1. AlCo2CuO4 (C2/m): DFT (PBEsol) minimum distance from Al to its nearest neighbors 1.862 Å, longest Al–X distance (X = first-shell neighbor) 1.862 Å
2. calcite-type AlBO3: GW (G₀W₀@PBE) computed Eg^dir 8.706 eV
3. willemite-II Si3N4, +1.6% strain applied along the [001] axis: DFT (PBE) (remark: doubtful) harmonic mean of the directional hole effective masses 1.351 mₑ
4. VBiBa2O6 (I4/m): DFT (PBEsol) computed energy gap 0.81 eV
5. NaLiCu2Se2 (P4mm), +1.5% uniaxial strain along [001]: MACE-MPA-0 (machine-learned potential) minimum optical phonon frequency ω_min at the Γ point (imaginary modes negative) 67.21 cm-1
6. Zn2Mg3S3Se2 (R3m): SevenNet-l3i5 (machine-learned potential) minimum optical phonon frequency ω_min at the Γ point (imaginary modes negative) 30.94 cm-1
7. rock-salt ZrN: DFT-LDA mean atomic volume 11.6 Å³ per atom; vs experiment: volume = 11.99 Å³/atom (diffraction)
8. fluorite-type CrO2: DFT (PBEsol) mass density 5.528 g cm⁻³, mean NN distance 2.016 Å, lattice parameter along the a axis 4.656 Å, closest interatomic contact involving chromium 2.016 Å; vs experiment: CrO2 (tetragonal, P42/mnm): density = 4.89 g/cm³ (298 K)